{"formula": "SiTeS", "sg": "I2_12_12_1", "xc": "PET-OMAD-S (machine-learned potential)", "Debye temperature Θ_D from the average sound velocity [K]": 223.8}
{"formula": "BaMgSe2 (barium magnesium selenide)", "sg": "P6_3/mmc", "xc": "HSE12+SOC", "calculated E_g^dir [eV]": 2.849, "hole effective mass m_h* harmonically averaged over directions [m₀]": 0.373, "Voigt–Reuss–Hill shear modulus [GPa]": 23.57, "aggregate Young's modulus Y (VRH) [GPa]": 60.95, "elastic stiffness constant C11 [GPa]": 73.70, "elastic stiffness constant C12 [GPa]": 38.28}
{"formula": "KCN", "sg": "Pnma", "xc": "GGA-PBEsol", "wavenumber of the lowest-lying optical phonon at the Brillouin zone centre (negative if imaginary) [cm-1]": 20.28}
{"formula": "ZrHfNb2N4", "sg": "P3m1", "xc": "MACE-MPA-0 (machine-learned potential)", "wavenumber of the lowest-lying optical phonon at the Brillouin zone centre (negative if imaginary) [cm-1]": 108.2}
{"formula": "V-Sn compound V2Sn", "sg": "I4/mmm", "case": "+2% isotropic strain within the (100) plane", "xc": "rev-vdW-DF2", "calculated E_gap [eV]": 0.0}
{"formula": "CsNa2SbS4", "sg": "I-42m", "xc": "GGA-PBEsol", "elastic stiffness constant C33 [GPa]": 24.16, "elastic stiffness constant C44 [GPa]": 7.21, "highest Γ-point phonon frequency of the simulation cell [cm-1]": 366.9, "polycrystalline Poisson's ratio ν (Hill average)": 0.312, "longitudinal wave speed c_L in a polycrystal [km/s]": 3.304, "shear sound speed (polycrystalline) [km/s]": 1.727}
{"formula": "LaPtGe", "sg": "I41md", "xc": "SCAN+rVV10", "DOS within ~0.2 eV of E_F [states/eV per atom]": 0.591}
{"formula": "BeMn3Te4", "sg": "Cm", "xc": "GGA-PBEsol", "conduction-band effective mass [m₀]": 2.05}
{"formula": "AgMgAsS4", "sg": "I-4", "xc": "revPBE0", "calculated E_gap [eV]": 3.5}
{"formula": "K2PtS2 (potassium platinum sulfide)", "sg": "Immm", "case": "+1% isotropic strain within the (010) plane", "xc": "GGA-PBEsol", "remark": "without LO-TO splitting", "highest phonon wavenumber at q = 0 (without LO–TO splitting) [cm-1]": 349}
{"formula": "NaAgAl2S4 (sodium silver aluminum sulfide)", "sg": "I-4", "case": "(001)-plane biaxial strain: +2%, cell clamped out of plane", "xc": "HSE", "calculated E_g^dir [eV]": 3.673, "ΔE vs. the undeformed cell [meV per atom]": 6.518, "mean in-plane stress σ_∥ (positive = tensile) [GPa]": 2.251}
{"formula": "wulfenite (PbMoO4)", "sg": "I41/a", "xc": "GGA-PBEsol", "mean atomic volume [Å^3/atom]": 15, "expt.": "volume 14.88 Å³/atom (diffraction)"}
{"formula": "GaAl2NAs2", "sg": "Imm2", "xc": "GGA-PBEsol", "Debye temperature Θ_D from the average sound velocity [K]": 421.5}
{"formula": "ScGa2AlN4", "sg": "P-42m", "case": "-1.6% biaxial strain in the (100) plane", "xc": "mBJ", "calculated E_g^dir [eV]": 4.088}
{"formula": "double perovskite NaLa2TaO6", "case": "uniaxial strain ε = +2% along [100]", "xc": "r²SCAN", "cell length a [Å]": 5.806, "b-axis length [Å]": 5.931, "lattice constant c [Å]": 9.910, "volumetric mass density [g/cm³]": 6.864, "average nearest-neighbor distance [Å]": 2.106, "d_min(La–first shell) [Å]": 2.386}
{"formula": "ordered Sn0.5Si2.5C", "sg": "Amm2", "xc": "GGA-PBEsol", "remark": "without LO-TO splitting", "highest phonon wavenumber at q = 0 (without LO–TO splitting) [cm-1]": 743}
{"formula": "La-Ti-Pd-Zn compound LaTiPd2Zn", "sg": "I-4m2", "xc": "OFR2", "DOS within ~0.2 eV of E_F [states/eV per atom]": 1.164}
{"formula": "W-Pt-Rh compound WPtRh", "sg": "I4mm", "xc": "GGA-PBEsol", "bulk elastic modulus [GPa]": 292}
{"formula": "ordered GdNiSi2.5Ge0.5", "sg": "Amm2", "xc": "GGA-PBEsol", "bulk elastic modulus [GPa]": 120}
{"formula": "Sc2B3N5", "sg": "Imm2", "xc": "GGA-PBEsol", "remark": "without LO-TO splitting", "highest phonon wavenumber at q = 0 (without LO–TO splitting) [cm-1]": 1099}
{"formula": "Cu2Ti4SbP5", "sg": "Fmm2", "xc": "HSE", "remark": "doubtful", "mixing energy relative to CuTi2Sb3 and CuTi2P3 in the P-4m2 structure [meV per atom]": 75.06}
{"formula": "TiSiC2", "sg": "P3m1", "xc": "r²SCAN", "remark": "doubtful", "conduction-band effective mass [m₀]": 0.27}
{"formula": "ScZrN (scandium zirconium nitride)", "sg": "P-6m2", "xc": "HSEsol", "elastic stiffness constant C33 [GPa]": 247.1, "elastic stiffness constant C44 [GPa]": 41.94, "polycrystalline Poisson's ratio ν (Hill average)": 0.259, "longitudinal wave speed c_L in a polycrystal [km/s]": 6.658, "shear sound speed (polycrystalline) [km/s]": 3.799, "Debye temperature Θ_D from the average sound velocity [K]": 504.6}
{"formula": "NaAgCdSiTe4", "sg": "I-4", "xc": "HISS", "calculated E_g^dir [eV]": 2.400}